At the PBE0 level, RhHf [Pm-3m] shows a volume of 17.3 Å³/atom. In experiments on RhHf (Pm-3m), the volume is 16.80 Å³/atom (diffraction). According to HSE06, defect chalcopyrite cadmium thiogallate [I-4] has a computed least direct gap of 3.27 eV. In the lab, CdGa2S4 (I-4) shows a smallest direct gap of 3.44 eV (optical absorption). According to r2SCAN, SnZrS$_3$ [Pnma] has a cohesive energy of 4.85 eV per atom. According to CAM-B3LYP, SrSeO4 [P21/c] (on the r2SCAN structure) has a computed least direct gap of 9.18 eV.